First-principles data

Q: What does PBEsol give for the V(Fe)× defect (next to 8 Fe) in Mn₃Fe₅ intermetallic [Im-3m] (supercell of 32 atoms)?
A: The density of states within about 0.4 eV of the Fermi level is 1.410 states/eV per atom, the spin polarisation near the Fermi level is 44.82 %, the net spin moment of the cell is 50.88 μB and the largest spin moment on one atom is 2.040 μB.

Q: What does PBEsol give for the Ta(Nb) defect (next to 2 C and 4 N) in Ti₃Nb₂CN₄ [Cm] (doped with 16.7% tantalum)?
A: The density of states within about 0.4 eV of the Fermi level is 0.398 states/eV per atom.

Q: What does r2SCAN give for the Pt(Ru) defect in hcp ruthenium metal [P6₃/mmc] (1 of 36 replaced)?
A: The density of states within about 0.4 eV of the Fermi level is 0.790 states/eV per atom.

Task: estimate the LDA result for WC-type tungsten mononitride.
Answer: density of states within about 0.4 eV of the Fermi level 0.499 states/eV per atom

Task: estimate the PBEsol result for cattierite (cobalt disulphide).
Answer: density of states within about 0.4 eV of the Fermi level 0.587 states/eV per atom, spin polarisation near the Fermi level 21.25 % and largest spin moment on one atom 0.681 μB
When CoS2 (Pa-3) is measured, the ordered moment is 0.85 μB (for Co, neutron diffraction).

Q: What does PW91 give for the V(Si)× defect (site 2 of 2) in beryllium hafnium titanium silicide Be₄HfTi₃Si₄ [P2/m] (supercell of 24 atoms)?
A: The density of states within about 0.4 eV of the Fermi level is 0.431 states/eV per atom.

Q: What does PBEsol give for a neutral Nb-on-Hf antisite in HfNb2CN2 [P-3m1] (24-atom cell)?
A: The density of states within about 0.4 eV of the Fermi level is 0.379 states/eV per atom.

Task: estimate the r2SCAN result for the Ga(Si) defect (site 1 of 8) in platinum palladium nickel silicide Pt₅Pd₂NiSi₈ [Pm] (doped with 6.25% gallium).
Answer: density of states within about 0.4 eV of the Fermi level 0.231 states/eV per atom

Task: estimate the PBEsol result for the scandium titanium aluminum oxide ScTiAl₂O₆ [R3] (remark: doubtful).
Answer: density of states within about 0.4 eV of the Fermi level 0.349 states/eV per atom and spin polarisation near the Fermi level 96.38 %

Task: estimate the PBEsol result for the ruthenium iridium silicide RuIr₃Si₈ [Cmmm].
Answer: density of states within about 0.4 eV of the Fermi level 0.428 states/eV per atom

Q: What does r2SCAN+D3(BJ) give for molybdenum(IV) telluride (MoTe₂) [P2₁/m]?
A: The density of states within about 0.4 eV of the Fermi level is 0.310 states/eV per atom.

Task: estimate the PBE result for the Zn(Sn) defect in LiCdSn intermetallic [P6₃/mmc] (doped with 8.33% zinc).
Answer: density of states within about 0.4 eV of the Fermi level 0.310 states/eV per atom

Task: estimate the r2SCAN+rVV10 result for the (11-20) face of palladium monoselenide (PdSe) [P6₃/mmc] (7.6 Å slab).
Answer: density of states within about 0.4 eV of the Fermi level 0.550 states/eV per atom

Task: estimate the r2SCAN result for YV6Sn6 [P6/mmm].
Answer: density of states within about 0.4 eV of the Fermi level 0.574 states/eV per atom

Q: What does PBE give for Ir₂RhCo₉ intermetallic [P-62m]?
A: The density of states within about 0.4 eV of the Fermi level is 1.142 states/eV per atom, the spin polarisation near the Fermi level is -29.87 %, the largest spin moment on one atom is 1.733 μB and the energy of mixing from IrCo3 and RhCo3 in the P-6m2 structure is -2.725 meV/atom.

Q: What does PBEsol give for Au5Sn [R32] (remark: doubtful)?
A: The density of states within about 0.4 eV of the Fermi level is 0.254 states/eV per atom.